Computed values

Task: estimate the EAM (force field) result for PdNi3 in P4/mmm (remark: without LO-TO splitting).
Answer: highest Γ-point phonon frequency 289 cm^-1

Task: estimate the PET-OMat-S (machine-learned potential) result for In2GaPSb2 in Imm2 (sheared by +5.4% between the [100] and [001] axes) (remark: without LO-TO splitting).
Answer: highest Γ-point phonon frequency 287 cm^-1

Task: estimate the PBEsol result for LiAg in Pm-3m (with the lattice vectors of LiIn) (remark: without LO-TO splitting).
Answer: highest Γ-point phonon frequency 247 cm^-1

Q: What does MACE-MPA-0+D3(BJ) (machine-learned potential) give for TiSiO4 in P63mc (remark: without LO-TO splitting)?
A: The highest Γ-point phonon frequency is 1076 cm^-1.

Q: What does MACE-MPA-0 (machine-learned potential) give for RhCuAl2 in P4/mmm (with the lattice vectors of NiCuAl2) (remark: without LO-TO splitting)?
A: The highest Γ-point phonon frequency is 375 cm^-1.

Experimentally, Si3N4 (P63/m) has a highest zone-centre phonon of 1047 cm⁻¹ (Raman).
Q: What does PBE give for β-Si3N4 (remark: without LO-TO splitting)?
A: The highest Γ-point phonon frequency is 1027 cm^-1.

Q: What does MACE-MPA-0 (machine-learned potential) give for Li2RhGa in F-43m (with the lattice vectors of Li2AuGa) (remark: without LO-TO splitting)?
A: The highest Γ-point phonon frequency is 369 cm^-1.

Experimentally, unstrained BP (zinc blende, F-43m) has a highest zone-centre phonon of 794 cm⁻¹ (300 K, Raman scattering).
Q: What does PBE give for wurtzite BP in P63mc (+2% biaxial strain in the (0001) plane, other dimensions held) (remark: without LO-TO splitting)?
A: The highest Γ-point phonon frequency is 771 cm^-1.

Task: estimate the PET-OMAD-S+D3(BJ) (machine-learned potential) result for In2Ga3P3As2 in Cm (remark: without LO-TO splitting).
Answer: highest Γ-point phonon frequency 368 cm^-1

Q: What does MACE-MPA-0 (machine-learned potential) give for Li2TaNbO6 in Pmm2 (remark: without LO-TO splitting)?
A: The highest Γ-point phonon frequency is 842 cm^-1.

In the lab, HfZrSi2O8 (alloy, I41/amd) shows a highest zone-centre phonon of 1014 cm⁻¹ (Raman spectroscopy).
Task: estimate the PET-OMAD-S (machine-learned potential) result for HfZrSi2O8 in C222 (remark: without LO-TO splitting).
Answer: highest Γ-point phonon frequency 887 cm^-1

Task: estimate the PET-MAD-S 1.6 (machine-learned potential) result for Na4PNF2 in P3m1 (remark: without LO-TO splitting).
Answer: highest Γ-point phonon frequency 1013 cm^-1

Q: What does PET-OMAD-S (machine-learned potential) give for ordered Sn0.25Si0.75 in R3m ([11-20] axis strained by +1.5%, remaining dimensions unchanged) (remark: without LO-TO splitting)?
A: The highest Γ-point phonon frequency is 447 cm^-1.

Task: estimate the MACE-MPA-0 (machine-learned potential) result for ordered Sn0.5Si0.5O2 in F-43m (remark: without LO-TO splitting).
Answer: highest Γ-point phonon frequency 1032 cm^-1

Q: What does EAM (force field) give for Ni3Cu5 in Cm (remark: without LO-TO splitting)?
A: The highest Γ-point phonon frequency is 270 cm^-1.

Q: What does PBEsol give for ordered Mg0.5Zn0.5O in P3m1 ((0001) in-plane biaxial strain of +3%, no out-of-plane cell relaxation) (remark: without LO-TO splitting)?
A: The highest Γ-point phonon frequency is 491 cm^-1.

Task: estimate the MACE-MPA-0 (machine-learned potential) result for TaNbAl6 in Cmmm (remark: without LO-TO splitting).
Answer: highest Γ-point phonon frequency 376 cm^-1

Experiment gives unstrained ZnO (P63mc) a highest zone-centre phonon of 551.7 cm⁻¹ (single crystal, 10 K, inelastic neutron scattering).
Task: estimate the PBE result for rock-salt ZnO in Fm-3m (-1% biaxial strain in the (110) plane) (remark: without LO-TO splitting).
Answer: highest Γ-point phonon frequency 244 cm^-1

Task: estimate the MACE-MPA-0 (machine-learned potential) result for WSiC2 in P63mc (under biaxial strain of -3% in the (0001) plane) (remark: without LO-TO splitting).
Answer: highest Γ-point phonon frequency 776 cm^-1

When In0.5Ga0.5P (alloy, F-43m) is measured, the highest zone-centre phonon is 372 cm⁻¹ (infrared transmission).
Q: What does PBE give for ordered In0.5Ga0.5P in P3m1 (remark: without LO-TO splitting)?
A: The highest Γ-point phonon frequency is 339 cm^-1.

Q: What does PET-OMat-S+D3(BJ) (machine-learned potential) give for SbTaCl8 in P2 (remark: without LO-TO splitting)?
A: The highest Γ-point phonon frequency is 391 cm^-1.

Task: estimate the PBE+D3(BJ) result for HfSe2 in P-3m1 (with the lattice vectors of HfS2) (remark: without LO-TO splitting).
Answer: highest Γ-point phonon frequency 239 cm^-1

Task: estimate the PET-MAD-S 1.6 (machine-learned potential) result for HfNbSi4 in Amm2 (remark: without LO-TO splitting).
Answer: highest Γ-point phonon frequency 450 cm^-1

Q: What does MACE-MPA-0 (machine-learned potential) give for NiGe in Pm-3m (remark: without LO-TO splitting)?
A: The highest Γ-point phonon frequency is 143 cm^-1.

In experiments on unstrained Mg2SiO4 (spinel, Fd-3m), the highest zone-centre phonon is 837 cm⁻¹ (powder, micro-Raman).
Q: What does PET-OMat-S+D3(BJ) (machine-learned potential) give for Mg2SiO4 in P-3m1 (under biaxial strain of +3% in the (10-10) plane) (remark: without LO-TO splitting)?
A: The highest Γ-point phonon frequency is 914 cm^-1.

As measured, ZrO2 (P42/nmc) has a highest zone-centre phonon of 648 cm⁻¹ (tetragonal, powder, Raman spectroscopy).
Task: estimate the PBEsol result for tetragonal ZrO2 (remark: without LO-TO splitting).
Answer: highest Γ-point phonon frequency 642 cm^-1

In the lab, unstrained BN (hexagonal, AA' stacking, P63/mmc) shows a highest zone-centre phonon of 1367 cm⁻¹ (infrared spectroscopy).
Q: What does PBEsol give for w-BN in P63mc (under biaxial strain of +1.6% in the (10-10) plane) (remark: without LO-TO splitting)?
A: The highest Γ-point phonon frequency is 1096 cm^-1.

Task: estimate the MACE-MPA-0+D3(BJ) (machine-learned potential) result for Al4PAs2Sb in P3m1 (remark: without LO-TO splitting).
Answer: highest Γ-point phonon frequency 439 cm^-1

Task: estimate the MACE-MPA-0 (machine-learned potential) result for In2O in Pn-3m (remark: without LO-TO splitting).
Answer: highest Γ-point phonon frequency 236 cm^-1

Task: estimate the MACE-MPA-0 (machine-learned potential) result for Sr2TaSnO6 in Fm-3m (remark: without LO-TO splitting).
Answer: highest Γ-point phonon frequency 580 cm^-1

Q: What does MACE-MPA-0 (machine-learned potential) give for ScYLu2O6 in R32 (remark: without LO-TO splitting)?
A: The highest Γ-point phonon frequency is 621 cm^-1.

Task: estimate the PET-OMat-S (machine-learned potential) result for TiNbAl6 in Cmmm (under uniaxial strain of -0.5% in the [100] direction) (remark: without LO-TO splitting).
Answer: highest Γ-point phonon frequency 380 cm^-1